Formula & Symmetry & experiment & Theory & Formation enthalpy [eV atom⁻¹] \\
\hline
Rb$_{3}$Li$_{3}$As$_{2}$ & R$\bar{3}$m & - & r2SCAN+rVV10 & -0.6 \\
MoAs2Te2 & P3m1 & - & HSE & -0.2 \\
Hf$_{3}$P$_{2}$ & P$\bar{3}$m1 & - & r²SCAN & -1.0 \\
La$_{2}$ThIr$_{3}$C$_{3}$ & Pmmm & - & r²SCAN & -0.6 \\
KBS2O8 & P4/ncc & - & r²SCAN & -1.8 \\
Ta$_{5}$Mo$_{2}$Re & P4/mmm & - & GGA-PBE & -0.2 \\
PbW2O2Cl6 & Immm & - & r2SCAN+rVV10 & -1.5 \\
ZrRhSb & F$\bar{4}$3m & - & r2SCAN+rVV10 & -1.1 \\
HfSBr2 & Immm & - & r2SCAN+rVV10 & -1.5 \\
SnGeSi$_{2}$H$_{2}$ & P3m1 & - & r2SCAN+rVV10 & 0.1 \\
LiNb$_{2}$Se$_{4}$ & P$\bar{3}$m1 & - & r2SCAN+D4 & -1.2 \\
KReO$_{4}$ & C2/m & KReO4 (I41/a): formation enthalpy = -1104 kJ/mol, or -1.907 eV/atom (298.15 K) & r²SCAN & -2.0 \\
KLaMgCl6 & P3 & - & r2SCAN+rVV10 & -2.5 \\
GaAlO$_{3}$ & Pnma & - & r²SCAN & -2.6 \\
Ge2As2Te & Cmc21 & - & r2SCAN+D4 & 0.0 \\
TiVH$_{2}$ & P2/m & - & r²SCAN & -0.3 \\
TiB$_{2}$ & R$\bar{3}$m & TiB2 (C32, hexagonal, P6/mmm): formation enthalpy = -71 kcal/mol & r²SCAN & -0.7 \\
BaAuSnBi & Cmcm & - & r2SCAN+rVV10 & -0.7 \\
Li$_{2}$Mg$_{4}$Hf$_{9}$N$_{14}$ & P$\bar{3}$m1 & - & r²SCAN & -1.7 \\
B$_{4}$SeS$_{3}$ & R$\bar{3}$m & - & r2SCAN+rVV10 & -0.4 \\
NbWCN & Pmm2 & - & r²SCAN & -0.7 \\
Ba2MgF6 & Cmce & - & r²SCAN & -4.1 \\
K$_{2}$BeCl$_{4}$ & I$\bar{4}$2m & K2BeCl4 (phase not stated): formation enthalpy = -1406.7 kJ/mol (298 K) & r2SCAN+rVV10 & -2.0 \\
TiRuP & P$\bar{6}$2m & - & r²SCAN & -1.1 \\
Sr$_{4}$I$_{5}$F$_{3}$ & P$\bar{6}$2m & - & r²SCAN & -2.7 \\
Zr$_{2}$AlC MAX phase & P6$_{3}$/mmc & - & r2SCAN+rVV10 & -0.8 \\
FeSi-type PdGa & - & formation enthalpy = -0.742 eV per atom (give or take 0.024, by high-temperature direct synthesis calorimetry) & DFT-LDA & -0.7 \\
CaCdH & Cmcm & - & r²SCAN & -0.4 \\
RbKI$_{2}$Br$_{4}$ & P2/m & - & r2SCAN+rVV10 & -1.0 \\
BaPdAs & P2$_{1}$3 & - & r2SCAN+rVV10 & -1.1 \\
paraelectric LiTaO$_{3}$ & - & LiTaO3 (rhombohedral, R3c): formation enthalpy = -1416 kJ/mol (powder, 298 K, oxide melt solution calorimetry with thermochemical cycle) & HSE & -2.8 \\
NaMgHg2 & P4/mmm & - & r²SCAN & -0.2 \\